Calculated properties

orthorhombic Ti$_2$WSi$_6$ (space group C222, orthorhombic) | PBEsol | cell volume per atom 13.6 Å3/atom
rhombohedral MnBi$_2$Te$_4$ (space group R$\bar{3}$m, rhombohedral) | LAK | max. atomic spin moment m$_s$ 4.325 μB; vs lab value: ordered moment 4.04 μB (for Mn, 10 K, neutron powder diffraction)